Computed values

| Crystal | Symmetry | experiment | Functional | Density ρ [g/cm3] | Average distance from each atom to its closest neighbor [Å] | Cell parameter a [Å] | b [Å] | Unit cell dimension c [Å] | avg. NN distance at the As site (4 neighbors) [Å] |
|---|---|---|---|---|---|---|---|---|---|
| GaAsO4 | C2221, No. 20 | a = 7.059, b = 7.089, c = 7.098 Å (powder X-ray diffraction, on the paper's own axes); GaAsO4 (hexagonal, P3121): density 4.2 g/cm³ | HSE06 | 3.644 | 1.701 | 7.230 | 7.236 | 7.268 | 1.676 |